Calculated properties

In2AlGaO6 in Cm | LAK (remark: doubtful: it includes the strain energy of another functional's geometry) | energy of mixing from InAlO3 and InGaO3 in the C2/m structure 6.198 meV/atom
4H-Cu, (0001) facet, film thickness 10.3 Å | RPBE (remark: doubtful: it includes the strain energy of another functional's geometry) | surface energy 1.1 J/m2; vs experiment: Cu (Fm-3m): mean surface energy 1.67 J/m² (solid-vapour, used for boundary data at 1065 C)
marcasite RuP2 | PBE | volume 15 Å³/atom; vs experiment: volume 14.42 Å³/atom (diffraction)
GaP in I-4m2, (001) biaxial strain, ε∥ = +2.4% | LDA | calculated widest gap near the Fermi level 1.007 eV | calculated gap between filled and empty levels 1.007 eV; vs experiment: unstrained GaP (phase not stated): band gap 2.34 eV (indirect, valence band top at zone centre to X)
HfZrO2STe in P21 | LDA | formation energy -2.5 eV/atom
Si2GeO6 in C222 | PBEsol | mean distance from Ge to its 4 nearest neighbours 1.733 Å
In4TeSe2S in P3m1, Bi-on-S substitution, sublattice concentration 1/4 | r2SCAN (remark: doubtful: the moment doesn't fit the electron count, so bands are partly filled on this k-mesh) | net spin moment of the cell 0.778 μB | largest spin moment on one atom 0.166 μB
TiNbCN in P-1, neutral N on the C site, cell size N_atoms = 32 | vdW-DF-C09 | density of states within about 0.4 eV of the Fermi level 0.352 states/eV per atom
Al4GaP4Sb in Cm | PBE | mean distance from Ga to its 4 nearest neighbours 2.415 Å | mean distance from Al to its 4 nearest neighbours 2.456 Å
TiCuAl4 in I4/mmm, Au-on-Cu substitution, sublattice concentration 1/4 | LDA (remark: doubtful: it includes the strain energy of another functional's geometry) | substitution energy -0.7 eV
Ni2InSb in Pmn21, (100) surface, 5.7 Å film | r2SCAN | work function 4.6 eV
TiGe2O6 in C2, (001) surface, 17.6 Å film | optB88-vdW | ionization energy 8.4 eV
CrSiTe3 in R-3, neutral Cr interstitial, 30 atoms per supercell, pure elements as reference | SevenNet-0 (machine-learned potential) (remark: doubtful: it includes the strain energy of another functional's geometry) | formation energy 0.8 eV
SiO2 in R32, (10-10) surface, 9.3 Å film | WC | electron affinity 3.3 eV; vs experiment: SiO2 (amorphous): electron affinity 0.9 eV (298 K)
1T-SnSe2, S-on-Se substitution, sublattice concentration 1/18 | HSE06@PBE | calculated widest gap near the Fermi level 1.491 eV | calculated gap between filled and empty levels 1.491 eV; vs experiment: undoped SnSe2 (1T layered hexagonal (trigonal), P-3m1): band gap 1.21 eV (77.6 K, scanning tunneling spectroscopy)
TiMo in Cmmm, (010) facet, film thickness 7.0 Å | PBE | surface energy 2.2 J/m2
VS2O8 in R3, neutral Li interstitial, 33 atoms per supercell, pure elements as reference | r²SCAN+D3(BJ) (remark: doubtful: it includes the strain energy of another functional's geometry) | formation energy -5.8 eV
ordered W0.5Mo0.5O3 in Pmc2_1 | rev-vdW-DF2 | calculated smallest direct gap 2.298 eV
ZnS in P4_2/mnm, (001) facet, film thickness 11.4 Å | PBE | calculated band gap 2.5 eV; vs experiment: bulk ZnS (phase not stated): band gap 3.67 eV (bulk)
ordered Mg0.5Zn0.5O in Pmc2_1, neutral vacant O site (site 1 of 2), cell size N_atoms = 32 | PBE | mean outward shift of the defect site's first shell of neighbours -0.110 Å | largest shift of a host atom 0.291 Å
2H-CuInO2 | PBE | lattice constant a 3.360 Å | lattice constant c 11.68 Å
CdTe, (110) film, about 9 Å thick | PBE | calculated smallest direct gap 1.374 eV
NbS in P-6m2, (11-20) facet, film thickness 4.9 Å | PBEsol | surface energy 1.3 J/m2
rutile (TiO2), (110) facet, film thickness 16.1 Å | LDA | electron affinity 6.0 eV; vs experiment: TiO2 (rutile, P42/mnm): electron affinity 4 eV (single crystal, vacuum-reduced n-type, derived using Au work function 4.9 eV, Au Schottky barrier height)
Na2Mn2AsSb in P4mm | LDA (remark: not the ground state) | density of states within about 0.4 eV of the Fermi level 0.690 states/eV per atom | spin polarisation near the Fermi level -7.86 % | largest spin moment on one atom 2.477 μB
Sc2Ge2Se5 in P-3m1 | PET-MAD-S 1.6 (machine-learned potential) (remark: doubtful: it includes the strain energy of another functional's geometry) | formation energy -1.1 eV/atom
In3Se2S in Cm, sheet, 1 layer | PBE+D3(BJ) | electron affinity 4.4 eV
Bi2Sb2STe5 in Cm | PBEsol | volume 31 Å³/atom
ordered Mo0.5W0.5Te2 in C2/m, ultrathin sheet, 2-layer-thick film | r²SCAN+rVV10 | calculated smallest direct gap 1.122 eV
Ga3AlB2P6 in Cm, neutral vacant Ga site (site 1 of 2), cell size N_atoms = 36 | PBEsol (remark: doubtful) | net spin moment of the cell 0.000 μB | largest spin moment on one atom 0.000 μB
KAgTe in P4/nmm, (100) facet, film thickness 9.4 Å | r²SCAN+D4 (remark: doubtful: it includes the strain energy of another functional's geometry) | surface energy 0.4 J/m2
HfGeSi4N8 in I-4 | HSE06 | calculated band gap 3.9 eV